Calculated properties

When orthorhombic PbCoCu2Se4 (Fmm2, no. 42) is calculated with DFT-PBEsol, the volume is 22.4 Å³ per atom.

We ran SevenNet-l3i5 (machine-learned potential) on orthorhombic Ti4SiC2S (Amm2, no. 38) and found that its volume is 12.6 Å³ per atom.

We ran r2SCAN+D3(BJ) on orthorhombic ZnCdMgSe3 (Imm2, no. 44) and found that its volume is 25.4 Å³ per atom.

When tetragonal PbO (P4/nmm, no. 129) is calculated with SevenNet-0+D3(BJ) (machine-learned potential) (remark: doubtful: it relaxed to a cell whose proportions differ from the given one's by over 8%), the volume is 19.9 Å³ per atom. In experiments on PbO (P4/nmm), the volume is 19.68 Å³/atom (77 K, diffraction).

We ran hybrid DFT (HSE06) on orthorhombic Sn2PbTe3 (Immm, no. 71) and found that its volume is 33.0 Å³ per atom.

When orthorhombic Al6Ni3Cu (Amm2, no. 38) is calculated with MACE-MPA-0 (machine-learned potential), the volume is 12.9 Å³ per atom.

We ran r2SCAN+D3(BJ)-ATM on hexagonal In3Pd2Ca3Ge (P-62m, no. 189) and found that its volume is 22.7 Å³ per atom.

When orthorhombic RuFe2Sc3Si3 (Amm2, no. 38) is calculated with DFT (r2SCAN) (remark: doubtful: it relaxed to a cell whose proportions differ from the given one's by over 8%), the volume is 15.6 Å³ per atom.

When orthorhombic Nb6VZr (Amm2, no. 38) is calculated with DFT-PBEsol, the volume is 17.4 Å³ per atom.

We ran PET-OMAD-S+D3(BJ) (machine-learned potential) on orthorhombic ZnCdS2 (Pna21, no. 33) and found that its volume is 21.2 Å³ per atom.

We ran PET-MAD-S 1.6 (machine-learned potential) on KHBr2 (I4/mcm) and found that its volume is 27.7 Å³ per atom.

When triclinic GaAgP2SeS5 (P1, no. 1) is calculated with HSE06+D3, the volume is 21.3 Å³ per atom.

We ran hybrid DFT (HSE06) on triclinic KSeO4 (P-1, no. 2) and found that its volume is 18.2 Å³ per atom.

When triclinic Ni13V2 (P-1, no. 2) is calculated with MEAM (force field), the volume is 11.6 Å³ per atom.

We ran DFT (LDA) on cubic MnNaKH6 (F-43m, no. 216) and found that its volume is 11.8 Å³ per atom.

When monoclinic WTi4 (P21/m, no. 11) is calculated with EAM (force field), the volume is 17.4 Å³ per atom.